Simulation summary

HfTa2TiO8 [P2/m]
functional: r2SCAN+rVV10
DOS within ~0.4 eV of EF: 0.329 states/eV per atom
spin polarization near the Fermi level: 73.92 %
largest local spin magnetic moment μ_spin: 0.944 μ_B

WMoS4 [Pmma]
functional: DSH
calculated energy gap: 1.57 eV
measured: WMoS4 (alloy, P63/mmc): band gap = 1.4 eV (photoluminescence at ambient conditions)